First-principles data

LuPt2Si (Pnma) by r2SCAN meta-GGA → volume 16.8 Å3/atom
Ba3GaAs3 (Cmce) by r²SCAN+rVV10 → volume 32.4 Å3/atom [lab value: Ba3GaAs3 (Pnma): volume 32.41 Å³/atom (200 K, diffraction)]